DFT results

| Compound | Symmetry | Functional | Average volume per atom [Å³ per atom] | experiment |
|---|---|---|---|---|
| Zn2GeO4 | R-3, No. 148 | r2SCAN | 13 | volume = 13.41 Å³/atom (diffraction) |